Calculations on a (100)-oriented surface of Co2CaP2 [I4/mmm, tetragonal] (3.8 Å film) with r2SCAN yield an electronic DOS in a window of about ±0.2 eV centered on the Fermi energy of 0.596 states/eV per atom, a near-EF spin polarization of -54.08 % and a maximum atom-resolved spin moment of 0.725 Bohr magnetons.
With PBEsol, we obtain for ZnMg4O5 [I4/mmm, tetragonal] (remark: without LO-TO splitting) a highest Γ-point phonon frequency of 629 cm⁻¹.
With PBE+D4, we obtain for a (10-10)-oriented surface of wurtzite GaN (11.2 Å film) a conduction band minimum below the vacuum level of 4.2 eV. In the lab, the (10-10) surface of GaN (P63mc) shows an electron affinity of 4.06 eV ((10-10) face, scanning tunnelling spectroscopy in vacuum).
Calculations on the (100) surface of rutile SnO2 [P42/mnm] (11.9 Å film) with PBEsol+D3(BJ) yield an E_vac − E_VBM of 8.1 eV. In the lab, SnO2 (P42/mnm) shows an ionisation energy of 7.9 eV (valence band maximum relative to vacuum).
With LDA, we obtain for the (100) surface of Ag5Cl3Br2 [Immm] (7.8 Å film) an E_vac − E_VBM of 5.9 eV.
Calculations on a sheet of ZrSn2S6 [C2/m] (1 layer) with HSE06@PBE yield a computed Eg (direct) of 2.428 eV.
Calculations on a cadmium dopant on a gallium site (3-fold site) in Ga2CS [Cm, monoclinic] (under +3.6% of biaxial strain in the (10-10) plane (on the ordered crystal's own axes), 1 in 16) with PBEsol yield a unit-cell edge length a of 5.994 Å, a unit-cell edge length b of 3.625 Å, a length of lattice vector c of 6.355 Å, a ⟨dNN⟩ (dopant site, 3-fold coordination) of 2.250 Å and a relative change in mean atomic volume of 0.421 %.
With SevenNet-l3i5 (machine-learned potential), we obtain for the (100) surface of stishovite (SiO2) [P42/mnm] (14.8 Å film) a surface formation energy of 1.0 J m⁻². As measured, SiO2 (amorphous) has a mean surface energy of 0.26 J/m² (296 K, total surface energy (enthalpy), heat of solution).
With PBE, we obtain for HfZrSi2 [P21/m] an electronic DOS in a window of about ±0.2 eV centered on the Fermi energy of 0.253 states/eV per atom.
With PBE+D3(BJ), we obtain for a 2D slab of In2Cd2O5 [P-3m1, trigonal] (2 layers) a cleavage energy Ecl of 0.4 J m⁻².
With r2SCAN, we obtain for NiPdFe2 [P4/mmm, tetragonal] an electronic DOS in a window of about ±0.4 eV centered on the Fermi energy of 0.588 states/eV per atom, a near-EF spin polarization of -55.64 % and a maximum atom-resolved spin moment of 3.018 Bohr magnetons.
With HSE06, we obtain for a (11-20)-oriented surface of Al3Ga2PSb4 [R3m, rhombohedral] (8.5 Å film) an E_vac − E_VBM of 5.2 eV.
With PBEsol, we obtain for NiFeSe2 [P-3m1, trigonal] a frequency of the lowest Γ-point optical mode (negative values denote imaginary frequencies) of 74.96 cm⁻¹.
With HSE06, we obtain for a 2D slab of Bi2S3 a conduction band minimum below the vacuum level of 5.1 eV.
Calculations on N substituting for O (next to 1 Sb and 1 Ta) in K2TaSbO6 [P4/mmm] (16.7% N) with r2SCAN yield a net spin magnetisation per cell of 1 Bohr magnetons.
With HSE06, we obtain for AlGa3In2N6 [P3m1, trigonal] a computed largest spacing between adjacent energy levels near the Fermi level of 1.854 eV and a computed energy gap between occupied and unoccupied states of 1.854 eV.